{"compound": "trigonal BaSrAg2P2", "space_group": "P-3m1", "method": "LDA", "elastic stiffness c44 [GPa]": 40.54, "Poisson's ratio (Hill)": 0.243, "longitudinal wave speed c_L in a polycrystal [km s⁻¹]": 4.637, "transverse sound velocity v_t of the polycrystalline aggregate [km s⁻¹]": 2.700, "Debye temperature from elastic constants [K]": 313.1}
{"compound": "rhombohedral zinc telluride (ZnTe)", "space_group": "R3m", "method": "HSE06", "bulk modulus B [GPa]": 47, "observed": "ZnTe (zincblende, F-43m): bulk modulus 52 GPa (powder, high-pressure XRD)"}
{"compound": "La2Pt3ZnSn4", "space_group": "P-4m2", "method": "SevenNet-l3i5 (machine-learned potential)", "softest optical mode frequency at q = 0 (negative if unstable) [cm^-1]": -45.62}
{"compound": "trigonal cadmium hexafluorozirconate (CdZrF6)", "space_group": "P-31c", "system": "(0001) biaxial strain, ε = -1.5%", "method": "CAM-B3LYP", "computed lowest direct bandgap [eV]": 11.35}
{"compound": "In2SnC", "space_group": "P63/mmc", "method": "LDA", "mean density of states in a window of roughly ±0.2 eV centred on E_F [states/eV per atom]": 0.273}
{"compound": "C7H8As2O2", "space_group": "Cc", "method": "rVV10", "remark": "doubtful", "directionally averaged hole effective mass (harmonic mean) [m0]": 2.406}
{"compound": "HgCd4S3Se2", "space_group": "Imm2", "method": "PBEsol", "formation energy [eV atom⁻¹]": -0.50}
{"compound": "orthorhombic Al8P5Bi3", "space_group": "Amm2", "method": "HSE06", "CBM effective mass [m0]": 0.29}